DFT (LDA) run on hexagonal Ga₂Cu₄Zr₃ (space group P6̄2m, No. 189) finished: electronic density of states near the Fermi level (within about 0.2 eV) = 0.584 states/eV per atom
SCAN run on hexagonal Al₃Pd₂La (space group P6/mmm, No. 191) finished: electronic density of states near the Fermi level (within about 0.2 eV) = 0.451 states/eV per atom
optB88-vdW run on D022-GaMn₃ (space group I4/mmm, No. 139) finished: electronic density of states near the Fermi level (within about 0.2 eV) = 0.805 states/eV per atom, mean carrier speed at the Fermi energy = 2.817 10⁵ m/s, spin polarization around the Fermi energy = -54.89 %, maximum local spin moment = 2.914 Bohr magnetons; vs expt.: ordered moment 3 μB (powder, for Mn, neutron diffraction)
DFT-HSE06 run on tetragonal NiMo₂Ti₃ (space group P4/mmm, No. 123), at the lattice parameters of Ti₃Mo₂Al finished: electronic density of states near the Fermi level (within about 0.2 eV) = 0.858 states/eV per atom
MS1 run on Nb3CrC4 (space group Pm-3m), +1% biaxial strain in the (001) plane finished: electronic density of states near the Fermi level (within about 0.2 eV) = 0.289 states/eV per atom, spin polarization around the Fermi energy = -6.12 %, maximum local spin moment = 2.401 Bohr magnetons, strain energy = 4.626 meV atom⁻¹, avg. in-plane stress (+ = tension) = 6.942 GPa
rMS-RPBEl run on tetragonal AgCuZr₄ (space group P4/mmm, No. 123) finished: electronic density of states near the Fermi level (within about 0.2 eV) = 0.626 states/eV per atom
rVV10 run on 1T-vanadium(IV) selenide (space group P3̄m1, No. 164), biaxially strained by -0.8% in the (0001) plane finished: electronic density of states near the Fermi level (within about 0.2 eV) = 0.537 states/eV per atom, mean carrier speed at the Fermi energy = 3.102 10⁵ m/s, spin polarization around the Fermi energy = -0.91 %, maximum local spin moment = 0.747 Bohr magnetons, strain energy = 0.967 meV atom⁻¹, avg. in-plane stress (+ = tension) = -0.824 GPa
DFT (LDA) run on tetragonal TlZr₂ (space group I4/mmm, No. 139) finished: electronic density of states near the Fermi level (within about 0.2 eV) = 0.937 states/eV per atom, mean carrier speed at the Fermi energy = 3.271 10⁵ m/s
DFT-HSE06 run on Al4Se3Po2 (space group C2/m) finished: electronic density of states near the Fermi level (within about 0.2 eV) = 0.240 states/eV per atom
DFT-HSE06 run on trigonal Au₃Mg₂Sb (space group P3̄m1, No. 164), at the lattice parameters of Mg₂Ir₃Sb finished: electronic density of states near the Fermi level (within about 0.2 eV) = 0.210 states/eV per atom
SOGGA run on orthorhombic CuLi₃ (space group Pmm2, No. 25) finished: electronic density of states near the Fermi level (within about 0.2 eV) = 0.400 states/eV per atom, mean carrier speed at the Fermi energy = 7.059 10⁵ m/s
DFT-PBEsol run on monoclinic NbZrCN (space group P2₁/m, No. 11) finished: electronic density of states near the Fermi level (within about 0.2 eV) = 0.323 states/eV per atom, shear modulus (VRH average) = 178.0 GPa, polycrystalline Young's modulus (Hill) = 441.4 GPa, Poisson's ratio (Hill) = 0.240, aggregate compressional wave velocity VP = 8.272 km/s, aggregate shear-wave velocity VS = 4.840 km/s
DFT (LDA) run on SrHgIn2Ge (space group I4mm), -0.8% biaxial strain in the (110) plane (remark: doubtful) finished: electronic density of states near the Fermi level (within about 0.2 eV) = 0.307 states/eV per atom
MS1 run on orthorhombic Mo₂ZrSi₆ (space group C222, No. 21) (remark: doubtful: the average over energy may be far from the value at the Fermi level itself, and can even change the other way) finished: electronic density of states near the Fermi level (within about 0.2 eV) = 0.246 states/eV per atom
r2SCAN+rVV10 run on tetragonal InBaN (space group P4/nmm, No. 129) finished: electronic density of states near the Fermi level (within about 0.2 eV) = 0.256 states/eV per atom
rVV10 run on tetragonal AlZn₂Cu (space group I4̄m2, No. 119) finished: electronic density of states near the Fermi level (within about 0.2 eV) = 0.328 states/eV per atom, mean carrier speed at the Fermi energy = 11.48 10⁵ m/s
AM05 run on NiCuSn4 (space group P4/mmm), +1.2% shear strain between [110] and [001] finished: electronic density of states near the Fermi level (within about 0.2 eV) = 0.361 states/eV per atom, strain energy = 0.253 meV atom⁻¹, stress in shear = 0.312 GPa
SCAN run on tetragonal Al₅AgTi (space group P4/mmm, No. 123) finished: electronic density of states near the Fermi level (within about 0.2 eV) = 0.381 states/eV per atom
DFT (LDA) run on Ni3C (space group R-3c), +2.4% biaxial strain in the (0001) plane finished: electronic density of states near the Fermi level (within about 0.2 eV) = 0.620 states/eV per atom, strain energy = 9.481 meV atom⁻¹, avg. in-plane stress (+ = tension) = 6.759 GPa
DFT-HSE06 run on Nb3Au (space group Pm-3n), +0.5% biaxial strain in the (110) plane finished: electronic density of states near the Fermi level (within about 0.2 eV) = 1.264 states/eV per atom, strain energy = 0.534 meV atom⁻¹, avg. in-plane stress (+ = tension) = 1.179 GPa
vdW-DF3-opt1 run on orthorhombic AlCuNi (space group Cmcm, No. 63), biaxially strained by -1.2% in the (010) plane finished: electronic density of states near the Fermi level (within about 0.2 eV) = 0.280 states/eV per atom, strain energy = 3.542 meV atom⁻¹, avg. in-plane stress (+ = tension) = -3.725 GPa
DFT (LDA) run on cubic GaRhRuHf (space group F4̄3m, No. 216) finished: electronic density of states near the Fermi level (within about 0.2 eV) = 0.090 states/eV per atom, shear modulus (VRH average) = 107.0 GPa, polycrystalline Young's modulus (Hill) = 278.4 GPa, elastic stiffness constant C11 = 371.8 GPa, elastic stiffness constant C12 = 164.1 GPa, elastic stiffness constant C44 = 109.1 GPa
revTPSS run on tetragonal Co₂CsP₂ (space group I4/mmm, No. 139), -1.6% [001] uniaxial strain finished: electronic density of states near the Fermi level (within about 0.2 eV) = 0.501 states/eV per atom
optB88-vdW run on trigonal Sn₂Co₂Ge (space group P3̄m1, No. 164), at the lattice parameters of Co₂Al₂Ge finished: electronic density of states near the Fermi level (within about 0.2 eV) = 0.359 states/eV per atom